DFT results

cadmoselite (CdSe) ([0001] axis strained uniaxially by +1%) was studied in DFT (PBE), where its average transverse strain equals -0.298 %.
Within PBE+U, NiO (R-3m) is found to have a calculated energy gap of 2.8 eV. As measured, NiO (R-3m) has a band gap of 4.0 eV (powder, O K-edge x-ray emission and absorption).
An atomically thin sheet of VNb2Mo3S12 was studied in MS2, where its electronic density of states near the Fermi level (within about 0.2 eV) equals 0.431 states/eV per atom.
Within DFT (PBEsol), ordered PtSi0.25Sn0.75 (Pm) is found to have a formation enthalpy of -0.6 eV atom⁻¹.
Within DFT (r2SCAN), ordered Ga0.75Al0.25N (Pm) is found to have a direction-averaged hole mass m_h (harmonic mean) of 0.522 m0.
WHfN2 (P-6m2) (biaxially strained by +2% in the (10-10) plane, cell otherwise fixed) was studied in SevenNet-l3i5 (machine-learned potential), where its strain energy per atom equals 23.85 meV/atom and its mean biaxial stress (tension positive) equals 16.50 GPa.
Te (P4/mmm) was studied in PBE+D3(BJ), where its average volume per atom equals 31 Å³ per atom. Experiment gives Te (P3121) a volume of 34.00 Å³/atom (diffraction).
GeZrO3 (Pm-3m) was studied in RPBE, where its bulk modulus B_0 equals 157 GPa.
Within DFT (LDA), ReWS3Se (P3m1) is found to have a magnetic moment of 0.0 μB per atom.
Within DFT (PBE), monoclinic Ga2Se3 is found to have a direction-averaged hole mass m_h (harmonic mean) of 0.331 m0.
Within DFT (PBEsol), TiTaGe2 (Immm) is found to have an electronic density of states near the Fermi level (within about 0.4 eV) of 0.489 states/eV per atom.
cubic perovskite YAlO3 (Pm-3m) (at 2.5 GPa) was studied in DFT (PBE), where its direction-averaged hole mass m_h (harmonic mean) equals 0.741 m0.